First-principles data

We ran GGA-PBE on the (11-20) surface of TaNbC2 (space group P-6m2) (7.4 Å film) and found that its near-Fermi-level density of states (DOS, window half-width ≈ 0.2 eV) is 0.538 states/eV per atom. We ran LDA on the (100) surface of tetragonal Sc$_2$S$_2$Se (space group I-4m2, no. 119) (7.6 Å film) and found that its E$_{vac}$ − E$_{CBM}$ is 5.39 eV. When the (001) surface of monoclinic Co$_2$SbAsSe$_2$ (space group P2$_1$, no. 4) (11.6 Å film) is calculated with GGA-PBEsol, the surface energy γ is 1.06 J/m². When the (10-11) surface of rhombohedral Ir$_4$Cd (space group R-3m, no. 166) (4.7 Å film) is calculated with r²SCAN, the electron work function is 4.98 eV. We ran PET-OMAD-S (machine-learned potential) on the (10-10) surface of C14 TaCo$_2$ (space group P6$_3$/mmc, no. 194) (4.1 Å film) and found that its surface energy γ is 2.92 J/m². We ran GGA-PBEsol on the (110) surface of Cs2NaScI6 (space group Fm-3m) (16.8 Å film) and found that its mean nearest-neighbour distance is 3.094 Å, its slab thickness between the outermost nuclei is 16.34 Å and its shortest interatomic distance d$_{min}$ is 2.761 Å. We ran GGA-PBE on YFeNiSi2 (space group I-4m2) (remark: doubtful: it includes the strain energy of another functional's geometry) and found that its formation energy per atom is -0.75 eV atom⁻¹. When a sheet of SnPbO2 (space group P4/nmm) (1 layer) is calculated with r²SCAN (remark: doubtful), the VBM depth below vacuum is 4.44 eV. We ran GGA-PBEsol on a bismuth-on-niobium substitution (Bi_{Nb}) (next to 2 C and 4 N) in Nb₂WCN₂ (space group No. 38) (on 1 of 10 sublattice sites) and found that its substitutional energy is 6.63 eV. As measured, NaFe4Sb12 (Im-3) has an ordered moment of 0.6 μB (filled skutterudite, powder, for Fe, 2 K, neutron diffraction). We ran r²SCAN on filled skutterudite NaFe$_4$Sb$_{12}$ and found that its near-Fermi-level density of states (DOS, window half-width ≈ 0.4 eV) is 0.384 states/eV per atom, its spin polarization near E$_F$ is -76.40 % and its highest spin magnetic moment among all atomic sites is 1.118 μ_B. When the (11-20) surface of rhombohedral CdInAlO$_4$ (space group R3m, no. 160) (8.4 Å film) is calculated with GGA-PBE, the surface energy γ is 0.76 J/m². When the (100) surface of orthorhombic Co$_2$NiSi$_6$ (space group Immm, no. 71) (3.8 Å film) is calculated with GGA-PBEsol, the near-Fermi-level density of states (DOS, window half-width ≈ 0.2 eV) is 0.518 states/eV per atom. When InGa4P5 (space group R3m) is calculated with MACE-MPA-0 (machine-learned potential), the C$_{44}$ is 34.76 GPa, the Voigt-Reuss-Hill Poisson ratio ν$_{VRH}$ is 0.282, the Vickers hardness H$_V$ from an empirical formula is 5.866 GPa, the longitudinal wave speed c$_L$ in a polycrystal is 5.563 km s⁻¹, the polycrystalline transverse sound velocity is 3.066 km s⁻¹ and the elastic-constant Debye temperature T$_D$ is 362.8 K. We ran r2SCAN0 on the (11-20) surface of YAlInN3 (space group P3m1) (6.5 Å film) and found that its theoretical VBM–CBM gap is 1.58 eV. When a 2D slab of hexagonal WSeTe (space group P6$_3$mc, no. 186) (2 layers) is calculated with r2SCAN+D3(BJ), the cleavage energy E$_{cl}$ is 0.52 J/m². As measured, Sr2MgB2O6 (C2/m) has an optical gap of 7.21 eV (single crystal, UV cut-off edge in transmission). When monoclinic Sr$_2$MgB$_2$O$_6$ (space group C2/m, no. 12) is calculated with PBE0@PBE, the theoretical VBM–CBM gap is 7.42 eV. We ran PBE+D3(BJ) on a 2D slab of orthorhombic ordered NbS$_{1.5}$Te$_{0.5}$ (space group Pmn2$_1$, no. 31) (1 layer) and found that its theoretical VBM–CBM gap is 0.00 eV. When half-Heusler lithium zinc arsenide (space group F-43m, no. 216) is calculated with r²SCAN, the longitudinal wave speed c$_L$ in a polycrystal is 5.104 km s⁻¹, the polycrystalline transverse sound velocity is 3.144 km s⁻¹ and the elastic-constant Debye temperature T$_D$ is 400.5 K. We ran GGA-PBEsol on the (010) surface of monoclinic ordered Hf$_{0.5}$Ti$_{0.5}$Si (space group P2$_1$/m, no. 11) (7.4 Å film) and found that its surface energy γ is 2.11 J/m². We ran GGA-PBEsol on N substituting for O (3-fold site) in SrSnO3 (space group Imma) (1 in 24) and found that its net μ$_{spin}$ per cell is 1.002 μ_B and its highest spin magnetic moment among all atomic sites is 0.521 μ_B. When a 2D slab of BiSb$_3$Te$_4$Se$_2$ is calculated with HSE, the theoretical VBM–CBM gap is 1.15 eV. When an O$_\text{i}$ (q = 0) center in gray tin (elemental tin) (32-atom cell, from the pure elements) is calculated with GGA-PBEsol, the defect formation enthalpy ΔH$_f$ is -1.39 eV. When the (0001) surface of hexagonal Cu$_3$Sn (space group P6$_3$/mmc, no. 194) (6.4 Å film) is calculated with MACE-MPA-0 (machine-learned potential), the surface energy γ is 0.82 J/m². We ran revPBE on a Si$_\text{In}$ center (next to 4 N) in monoclinic In$_5$AlN$_4$As$_2$ (space group Cm, no. 8) (1 in 15) and found that its theoretical HOMO-LUMO gap is 0.000 eV. Measurements on MgSiO3 (R-3) find a volume of 8.75 Å³/atom (diffraction). When akimotoite (MgSiO3) (space group R-3) is calculated with MACE-MPA-0 (machine-learned potential), the volume per atom is 9.0 Å³/atom. We ran SevenNet-0 (machine-learned potential) on the (11-20) surface of Sc2O3 (space group P-3m1) (10.1 Å film) and found that its surface energy γ is 1.45 J/m². We ran PET-OMat-S+D3(BJ) (machine-learned potential) on the (010) surface of monoclinic AuCuIn$_2$O$_4$ (space group C2/m, no. 12) (8.3 Å film) and found that its surface energy γ is 1.13 J/m². We ran GGA-PBEsol on orthorhombic Bi$_4$O$_4$TeSe (space group Cmmm, no. 65) and found that its G$_{Hill}$ is 37.29 GPa, its VRH Young's modulus is 97.34 GPa, its ω$_{max}$(Γ) of the simulation cell is 452.2 cm^-1, its energy relative to the composition-weighted average of Bi$_2$O$_2$Se and Bi$_2$O$_2$Te in their I4/mmm forms is 8.259 meV atom⁻¹, its Voigt-Reuss-Hill Poisson ratio ν$_{VRH}$ is 0.305 and its longitudinal wave speed c$_L$ in a polycrystal is 3.719 km s⁻¹. When a Vac$_\text{Cl}$ (q = 0) center (site 2 of 2) in hexagonal CsRbNi$_2$Cl$_6$ (space group P-6m2, no. 187) (30-atom cell, from the pure elements) is calculated with GGA-PBEsol (remark: doubtful: it includes the strain energy of another functional's geometry), the defect formation enthalpy ΔH$_f$ is 2.32 eV. We ran GGA-PBE on Ru2CoNiAl4 (space group R-3m) and found that its near-Fermi-level density of states (DOS, window half-width ≈ 0.4 eV) is 0.253 states/eV per atom. We ran GGA-PBEsol on rhombohedral CuYOS (space group R3m, no. 160) and found that its volume per atom is 15.8 Å³/atom. We ran HSEsol on rhombohedral In$_2$Ga$_2$AlAs$_5$ (space group R3m, no. 160) and found that its theoretical E$_g$^dir is 0.489 eV.